Simulation summary

Mn2MoP12 in C2/c / HSE06 hybrid DFT / calculated least direct gap: 1.17 eV
CuNd2CsSe4 in Cmcm / HSE06 hybrid DFT (remark: 4f levels left out) / calculated least direct gap: 1.73 eV
CsBr2Cl (cesium dibromochloride) in Pmn2_1 / HSE06 hybrid DFT / calculated least direct gap: 3.55 eV
Ge2SbSeBr2 in P-3m1 / HSE06+D3 / calculated least direct gap: 0.38 eV / density: 5.25 g/cm³ / energy above competing phases: 77 meV/atom
PbMgF6 in R-3 / HSE06 hybrid DFT / calculated least direct gap: 5.49 eV
CaF2 (calcium fluoride) in Fm-3m / HSE06 hybrid DFT / calculated least direct gap: 9.62 eV / density: 3.17 g/cm³; vs measured: smallest direct gap 12.1 eV (far-UV reflectance), density 3.18 g/cm³ (CaF2 type)
BiAlF6 in R-3 / HSE06 hybrid DFT / calculated least direct gap: 7.04 eV
YLiS2 in R-3m / HSE06 hybrid DFT / calculated least direct gap: 4.01 eV / density: 3.28 g/cm³
Li2ZnF4 in R-3 / r2SCAN meta-GGA / calculated least direct gap: 5.97 eV
ordered GeI1.5Br0.5 in R-3m / HSE06 hybrid DFT / calculated least direct gap: 2.47 eV
MgCaGeO4 olivine / HSE06 hybrid DFT / calculated least direct gap: 5.59 eV
MnSiP in Cmce / HSE06 hybrid DFT / calculated least direct gap: 0.91 eV
AuAgCl2 in C2/m / HSE06 hybrid DFT / calculated least direct gap: 2.85 eV
WSb2O7 in Pc / HSE06 hybrid DFT / calculated least direct gap: 2.63 eV
Na2SO4 (sodium sulfate) in Cmcm / r2SCAN meta-GGA / calculated least direct gap: 6.18 eV
LiI3 in C2 / HSE06 hybrid DFT / calculated least direct gap: 1.92 eV